r2SCAN gives MgCdSi2P4 in I-4, #82 a volume of 21.0 Å³/atom.
MACE-MPA-0+D3(BJ) (machine-learned potential) predicts that PTaO4 in Amm2, #38 has a volume of 16.6 Å³/atom.
HSE06 gives AgIn5S4Se4 in P-42m, #111 a formation energy from the elements of -0.62 eV atom⁻¹.
SevenNet-0 (machine-learned potential) gives CaCuO2 in P4/mmm (remark: without LO-TO splitting) an ω_max(Γ) of 540 cm⁻¹. In experiments on CaCuO2 (infinite-layer, P4/mmm), the highest zone-centre phonon is 573 cm⁻¹ (film, 300 K, infrared reflectivity).